When orthorhombic ordered Hf0.25Ti0.75O2 in Imm2 is calculated with PBE+U, the E − E(Cmmm ordering) is -0.363 meV atom⁻¹.
We ran DFT-PBE on Cd2AsI in R-3m and found that its DOS within ~0.2 eV of EF is 0.241 states/eV per atom and its mean Fermi speed is 5.745 10⁵ m/s.
When tetragonal strontium hafnium manganese oxide (Sr2HfMnO6) in P4/mmm (relaxed from Pmmm) is calculated with DFT-PBEsol, the maximum local spin moment is 2.654 μ_B and the energy per atom referenced to the P4/mmm structure is 0.00 meV atom⁻¹.
When tetragonal ruthenium cobalt silicide (RuCoSi4) in P4/mmm is calculated with DFT-PBEsol, the average volume per atom is 13.6 A^3/atom.
We ran SevenNet-l3i5 (machine-learned potential) on rhombohedral zirconium nitride (Zr3N2) in R-3m and found that its average volume per atom is 14.7 A^3/atom.
We ran PBE+D3(BJ) on zinc telluride and found that its incompressibility is 47 GPa. Measurements on it find a bulk modulus of 50.6 GPa (zinc blende (ZnTe-I), powder, high-pressure XRD).
When monoclinic ordered GeS0.25Se0.75 in Cc is calculated with rev-vdW-DF2, the density ρ is 5.098 g/cm3, the average nearest-neighbor distance is 2.540 angstrom, the a-axis length is 7.692 angstrom, the cell parameter along the b axis is 21.79 angstrom, the c is 5.805 angstrom and the angle between the a and c axes of the conventional cell is 131.5 °.
When monoclinic intermetallic TaW7 in C2/m (-1.5% biaxial strain parallel to (001)) is calculated with DFT-PBEsol, the longest W bond length in the first coordination shell is 2.783 angstrom and the out-of-plane strain normal to (001) is 1.450 %.
We ran SevenNet-l3i5 (machine-learned potential) on rhombohedral scandium gallium aluminum oxide (ScGa2AlO6) in R3 (at the lattice parameters of ScIn2AlO6) and found that its modulus of rigidity (Hill average) is 34.67 GPa, its Young's modulus (Voigt–Reuss–Hill average) is 94.38 GPa, its elastic stiffness coefficient c11 is 207.8 GPa, its elastic stiffness coefficient c12 is 109.9 GPa, its elastic stiffness coefficient c13 is 70.55 GPa and its elastic stiffness coefficient c33 is 139.7 GPa.
When monoclinic ordered Ge0.75Sn0.25O2 in C2/m is calculated with DFT-r2SCAN, the average volume per atom is 10.0 A^3/atom.
When alpha-quartz SiO2 in P3221 (-0.5% biaxial strain in the (0001) plane) is calculated with DFT-PBE, the out-of-plane strain normal to (0001) is 0.098 %.
When rhombohedral Co3SeSn2S in R3m is calculated with DFT (LDA), the DOS within ~0.2 eV of EF is 0.622 states/eV per atom, the spin polarization ratio near the Fermi energy is 20.94 % and the maximum local spin moment is 0.210 μ_B.
We ran DFT-PBE on tetragonal intermetallic LiPd2Tl in I4/mmm and found that its average volume per atom is 16.6 A^3/atom.
We ran DFT-PBE on cubic intermetallic ScHfCo2 in Pm-3m and found that its calculated band gap Eg is 0.00 eV.
When a sheet of WTe2 is calculated with PBE+SOC, the conduction-band effective mass is 0.36 m₀.
When Ge4Si in Imma is calculated with DFT-PBE, the average volume per atom is 23.2 A^3/atom.
We ran DFT (LDA) on orthorhombic ordered Hf0.5Ti0.5O2 in Pmn21 and found that its calculated minimum direct band gap is 3.506 eV.
When ZrGe3O8 in C222 is calculated with SevenNet-l3i5+D3(BJ) (machine-learned potential), the average volume per atom is 11.7 A^3/atom.
We ran rev-vdW-DF2 on hexagonal tungsten tin selenide (WSnSe4) in P-6m2 (+1.2% biaxial strain parallel to (0001)) (remark: doubtful) and found that its E_strain is 2.792 meV atom⁻¹.
We ran PET-OMat-S (machine-learned potential) on tetragonal LaTiO2S in P4/mmm (external pressure of 2 GPa) and found that its average volume per atom is 15.1 A^3/atom.
We ran DFT-PBE on monoclinic zirconium orthosilicate in C2 and found that its average volume per atom is 23.7 A^3/atom. In the lab, ZrSiO4 (I41/amd) shows a volume of 10.91 Å³/atom (diffraction).
We ran DFT-PBE on cubic nickel chromium selenide (NiCr2Se4) in Fd-3m (remark: doubtful) and found that its net magnetization is 0.63 μ_B/atom.
When rhombohedral yttrium orthoaluminate in R32 (ε_[1-100] = +1.2%, uniaxial) is calculated with DFT-PBEsol, the conduction-band effective mass is 0.48 m₀.
We ran DFT-PBEsol on Ti3V2Si3 in P63/mcm (-3% biaxial strain in the (10-10) plane) and found that its c is 4.744 angstrom, its density ρ is 5.092 g/cm3, its average nearest-neighbor distance is 2.475 angstrom, its minimum first-shell distance around V is 2.372 angstrom, its longest V bond length in the first coordination shell is 2.523 angstrom and its out-of-plane strain normal to (10-10) is 2.018 %.
We ran DFT-HSE06 on monoclinic lead bismuth telluride (Pb2Bi2Te5) in Cm (remark: doubtful) and found that its calculated band gap Eg is 0.28 eV.
We ran DFT-PBEsol on trigonal barium titanium sulfide in P3m1 and found that its average volume per atom is 22.9 A^3/atom. As measured, BaTiS3 (P63/mmc) has a volume of 22.92 Å³/atom (diffraction).
When monoclinic antimony(III) selenide in P21/m is calculated with PET-MAD-S 1.6 (machine-learned potential) (remark: doubtful: it relaxed to a cell whose proportions differ from the given one's by over 8%), the average volume per atom is 30.0 A^3/atom. Experimentally, Sb2Se3 (Pnma) has a volume of 27.09 Å³/atom (diffraction).
We ran DFT-PBEsol on cubic tungstic oxide in Pm-3m (+0.8% biaxial strain parallel to (001)) and found that its lowest zone-center optical phonon frequency (negative if imaginary) is -295.2 cm^-1.
When tetragonal titanium nickel silicide (Ti2NiSi6) in I4/mmm is calculated with DFT-r2SCAN, the DOS within ~0.2 eV of EF is 0.410 states/eV per atom.
When Mg2Zn2TeSe3 in Fmm2 (-0.75% biaxial strain in the (001) plane) is calculated with SevenNet-0 (machine-learned potential), the average volume per atom is 26.6 A^3/atom.
We ran revTPSS on rhombohedral ordered AlP0.5Sb0.5 in R3m (+1% biaxial strain parallel to (0001)) and found that its E_strain is 2.068 meV atom⁻¹ and its mean biaxial stress (tension positive) is 1.347 GPa.
When YInO3 in R-3 (at 4.5 GPa) is calculated with DFT-PBEsol, the calculated band gap Eg is 3.11 eV. In experiments on YInO3 (P63cm) at ambient pressure, the band gap is 3.8 eV (powder, diffuse reflectance edge).